Computed values

According to PET-OMat-S (machine-learned potential), cesium manganese copper iodide (Cs₂MnCuI₆) (space group P3̄m1, #164) has a lowest optical phonon at the zone centre (negative if imaginary) of -35.43 cm⁻¹.

According to PET-OMat-S (machine-learned potential), gallium aluminum antimonide (Ga₄Al₃Sb₇) (space group R3m, #160) has a lowest optical phonon at the zone centre (negative if imaginary) of 25.79 cm⁻¹.

At the PBE+D3(BJ) level, PtPb₂ intermetallic (space group I4/mmm, #139) shows a lowest optical phonon at the zone centre (negative if imaginary) of 50.39 cm⁻¹.

According to DFT-PBEsol, hcp lutetium has a lowest optical phonon at the zone centre (negative if imaginary) of 73.12 cm⁻¹.

At the PET-OMat-S+D3(BJ) (machine-learned potential) level, PbTiI6 (space group R3) shows a lowest optical phonon at the zone centre (negative if imaginary) of 27.78 cm⁻¹.

According to DFT-PBEsol, ordered CdS₀.₅Se₀.₅ (space group P3m1, #156) has a lowest optical phonon at the zone centre (negative if imaginary) of 37.00 cm⁻¹.

At the DFT-PBE level, carbon (space group Fd3̄m, #227) ((111) in-plane biaxial strain of +1.5%, no out-of-plane cell relaxation) shows a lowest optical phonon at the zone centre (negative if imaginary) of 1240 cm⁻¹, a mean electronic relative permittivity of 5.912, a long-wavelength refractive index (mean over directions) of 2.432 and a birefringence (extraordinary less ordinary index) of -0.037. Experimentally, unstrained C (Fd-3m) has an electronic permittivity of 5.7. Experimentally, unstrained C (diamond cubic, Fd-3m) has a refractive index of 2.382 (single crystal, at 1650 nm, spectroscopic ellipsometry). Experimentally, unstrained C (graphite, P63/mmc) has a size of the birefringence of 0.5 (single crystal).

According to DFT-PBEsol, Co₂Pd intermetallic (space group P3̄m1, #164) (biaxial ε_∥ = -1%, (0001) plane) has a lowest optical phonon at the zone centre (negative if imaginary) of 98.76 cm⁻¹.

At the PET-MAD-S 1.6+D3(BJ) (machine-learned potential) level, bismuth tantalum fluoride (BiTaF₈) (space group Cmmm, #65) shows a lowest optical phonon at the zone centre (negative if imaginary) of -174.2 cm⁻¹.

At the DFT (LDA) level, rubidium nitride (RbN₂) (space group I4/mmm, #139) shows a lowest optical phonon at the zone centre (negative if imaginary) of 196.0 cm⁻¹.

At the DFT-PBE level, ordered Mg₀.₅Zn₀.₅O (space group Pmmn, #59) shows a lowest optical phonon at the zone centre (negative if imaginary) of 85.47 cm⁻¹, a mean electronic relative permittivity of 4.222 and a long-wavelength refractive index (mean over directions) of 2.055.

According to DFT-PBE, nickel oxide (space group P4₂/mmc, #131) (uniaxial strain ε = +1% along [100]) has a lowest optical phonon at the zone centre (negative if imaginary) of 207.6 cm⁻¹.

According to DFT (LDA), titanium nitride (uniaxial strain ε = -2% along [001]) has a lowest optical phonon at the zone centre (negative if imaginary) of 542.2 cm⁻¹.

According to DFT-PBE, In₂NAs (space group R3m, #160) (biaxial ε_∥ = -1%, (0001) plane) has a lowest optical phonon at the zone centre (negative if imaginary) of 52.83 cm⁻¹.

At the PET-OMat-S (machine-learned potential) level, Ti3VO6 (space group Pm) (remark: doubtful: it relaxed to a cell whose proportions differ from the given one's by over 8%) shows a lowest optical phonon at the zone centre (negative if imaginary) of 94.68 cm⁻¹.

At the DFT (LDA) level, barium scandium tantalum oxide (Ba₂ScTaO₆) (space group P4/mmm, #123) shows a lowest optical phonon at the zone centre (negative if imaginary) of 25.91 cm⁻¹.